Simulation summary

Experiment gives CdCO3 (R-3c) a volume of 11.39 Å³/atom (diffraction). DFT (PBE) gives calcite-type cadmium(II) carbonate a volume of 12.0 Å³/atom.
r2SCAN meta-GGA predicts that Ba2NiSi2 (Cmcm) has a volume of 26.6 Å³/atom.
r2SCAN+rVV10 gives Mg3Br4Cl2 (No. 12) a volume of 25.2 Å³/atom.
HSE06+D3 predicts that bismuth gallium oxide (BiGaO3) (No. 8) has a volume of 12.6 Å³/atom.
rev-vdW-DF2 predicts that Ra3Ag2O4Br2 (No. 139) has a volume of 21.8 Å³/atom.
r2SCAN meta-GGA predicts that Ba2FeSbO6 (No. 156) has a volume of 13.8 Å³/atom.
r2SCAN meta-GGA predicts that potassium indium telluride (KInTe) (No. 194) has a volume of 34.8 Å³/atom.
r2SCAN meta-GGA gives lanthanum palladium phosphide (LaPdP) (No. 194) a volume of 21.1 Å³/atom.
r2SCAN meta-GGA predicts that gadolinium ruthenium arsenide (GdRu6As4) (No. 187) has a volume of 15.4 Å³/atom.
Experimentally, WSe2 (P63/mmc) has a volume of 20.26 Å³/atom (diffraction). DFT (PBE) gives tungsten(IV) selenide (No. 156) a volume of 24.9 Å³/atom.
r2SCAN+U gives nickel manganese chloride (NiMnCl4) (No. 18) a volume of 20.9 Å³/atom.
r2SCAN+rVV10 gives barium copper oxide (Ba4CuO5) (No. 63) a volume of 19.1 Å³/atom.